Calculated properties

Calculations on Mg$_2$CdHg$_4$Te$_7$ (R3m) with DFT-r2SCAN yield a cell volume per atom of 35.0 Å³ per atom.
With HISS, we obtain for RuPt$_2$Cd (P4/mmm) a calculated E$_g$ of 0.00 eV.
Calculations on Y$_3$LiCu$_2$ (P4/mmm) (cell parameters taken from Y$_3$PdCu$_2$) with HSE12 yield a D(E) averaged from about 0.2 eV below to about 0.2 eV above E$_F$ of 0.446 states/eV per atom.
With PET-OMAD-S (machine-learned potential), we obtain for ordered Sc$_{0.5}$In$_{0.5}$N (R$\bar{3}$m) a cell volume per atom of 11.8 Å³ per atom.
With HSE12, we obtain for B2 TiRu (Pm$\bar{3}$m) a calculated E$_g$ of 0.00 eV. Experiment gives it a band gap of 0 eV (B2, a metal, no gap).
With HSE03+SOC, we obtain for NiAsS (Pmn2$_1$) a D(E) averaged from about 0.2 eV below to about 0.2 eV above E$_F$ of 0.510 states/eV per atom.
With DFT-r2SCAN, we obtain for AuCu$_2$In (Pmmm) (cell parameters taken from AuAg$_2$In) a D(E) averaged from about 0.2 eV below to about 0.2 eV above E$_F$ of 0.305 states/eV per atom, a mean Fermi velocity ⟨v$_F$⟩ of 11.51 10⁵ m/s, a free-carrier plasma energy averaged over all directions of 8.217 eV and a direction-averaged ρλ of 9.167 10⁻¹⁶ Ω m².
With DFT-HSE06, we obtain for MgGa$_2$GeN$_4$ (I$\bar{4}$2m) (cell parameters taken from MgGa$_2$SnN$_4$) a calculated direct band gap of 2.747 eV.
Calculations on Cd3Zn2S5 (R3m) with DFT-PBEsol (remark: doubtful) yield a κ$_L$,c(300 K) of 5.668 W/(m·K).
Calculations on MnRh$_2$Al$_3$ (P4/mmm) (+1.5% (001) biaxial strain, out-of-plane dimension fixed) with PBEsol+DMFT yield a calculated E$_g$ of 0.00 eV.
With DFT-PBEsol, we obtain for Al$_2$SiO$_5$ (Cmcm) a cell volume per atom of 9.3 Å³ per atom. Experimentally, Al2SiO5 (P-1) has a volume of 9.19 Å³/atom (diffraction).
With PET-OMAD-S (machine-learned potential), we obtain for LiCdSeCl (R3m) a formation enthalpy of -1.11 eV per atom.
Calculations on CsKBe$_2$Br$_6$ (Cm) with MS1 yield a hole effective mass (harmonic mean over directions) of 2.601 m0 and an energy relative to the composition-weighted average of CsBeBr$_3$ and KBeBr$_3$ in their Cmc21 forms of 2.580 meV atom⁻¹.
With DFT-PBEsol, we obtain for Be5S4Te (I-4m2) a calculated direct band gap of 1.668 eV.
With DFT-HSE06, we obtain for CoIr$_3$Sb$_4$Se$_4$ (R3) (cell parameters taken from CoIr$_3$Sb$_4$Te$_4$) a calculated direct band gap of 1.793 eV.
With PBEsol+D3(BJ), we obtain for NaLiK$_2$S$_2$ (C2) an average electron effective mass of 0.31 m0.